First-principles data

As measured, Al2O3 (phase not stated) has a band gap of 8.7 eV. At the LDA level, bixbyite Al2O3 [Ia-3] shows a computed Eg of 5.4 eV.
According to SCAN, WMoCo2 [Cmmm] (on the lattice of TaMoCo2) has a computed Eg of 0.0 eV.
Experimentally, Y2O3 (bixbyite, Ia-3) has a band gap of 5.5 eV. According to HSE, hexagonal Y2O3 [P-3m1] has a computed Eg of 5.7 eV.
As measured, PbS0.5Se0.5 (alloy, Fm-3m) has a band gap of 0.33 eV (300 K). According to GGA-PBEsol, ordered PbS0.5Se0.5 [Fd-3m] has a computed Eg of 0.4 eV.